Tl3SbS3 (space group R3m) by WC => hole mass (harmonic mean over directions) 0.337 m_e; vs measured: hole mass 0.88 m_e (heavy holes, 10 K, from exciton line shapes in wavelength-modulated reflection)
HgZnS2 (space group P3m1) by PBE => hole mass (harmonic mean over directions) 0.172 m_e
monoclinic Pb3Ti2SnO9 (space group Cm) by BLYP => hole mass (harmonic mean over directions) 0.758 m_e
triclinic Ag3VO4 (space group P-1), (001) biaxial strain, ε∥ = +3%, ε⊥ = 0 by r2SCAN => hole mass (harmonic mean over directions) 1.284 m_e, energy relative to the unstrained cell 8.444 meV/atom, mean in-plane stress, positive in tension 2.947 GPa
rhombohedral YSc2In2N5 (space group R3m), biaxially strained by -1.5% in the (0001) plane by WC => hole mass (harmonic mean over directions) 0.417 m_e
CaGe2O5 (space group P-1), -1.5% uniaxial strain along [010] by r2SCAN => hole mass (harmonic mean over directions) 2.889 m_e
InAlO3 (space group Cc), +1.5% uniaxial strain along [010] by PBE+D3 (remark: doubtful) => hole mass (harmonic mean over directions) 8.120 m_e
orthorhombic GeHf2O6 (space group C222), P = 2 GPa by PBE (remark: doubtful) => hole mass (harmonic mean over directions) 2.927 m_e